Simulation summary

CdHgZn2Te4 (I-4) by r2SCAN => computed bandgap 1.00 eV
hexagonal ScSH (P-6m2) by HSE06 => computed bandgap 1.69 eV
orthorhombic La3Pd (Cmcm) by HSE12 => computed bandgap 0.00 eV
cubic Y6In2C(111) surface (Fm-3m), 5.6 Å thick by HISS => computed bandgap 0.00 eV
hexagonal BaGa3(10-11) surface (P63/mmc), 14.5 Å thick by r2SCAN+D3(BJ) => computed bandgap 0.00 eV
wurtzite GaP (P63mc) by HSE06 => computed bandgap 2.17 eV; vs measured: GaP (P63mc): band gap 2.19 eV (nanostructure, film, 10 K, photoluminescence excitation)
triclinic NiCO5 (P1), isolated sheet, thickness of 2 layers by LDA+U (remark: doubtful: the run may have ended in a false, metastable or unconverged electronic or spin state) => computed bandgap 0.00 eV
monoclinic InGa4AlSb6(010) surface (Cm), 6.5 Å thick by r2SCAN+D4 => computed bandgap 0.84 eV
triclinic CoNi3Pt4Se16 (P1) by HSE06 => computed bandgap 0.00 eV
triclinic BaBi2F12 (P-1), isolated sheet, thickness of 2 layers by HISS => computed bandgap 5.92 eV
monoclinic AuNbS3 (P21/m) by LDA => computed bandgap 0.00 eV
rhombohedral Pb2Cd2SnSe5(010) surface (R-3m), 8.4 Å thick by mBEEF => computed bandgap 1.29 eV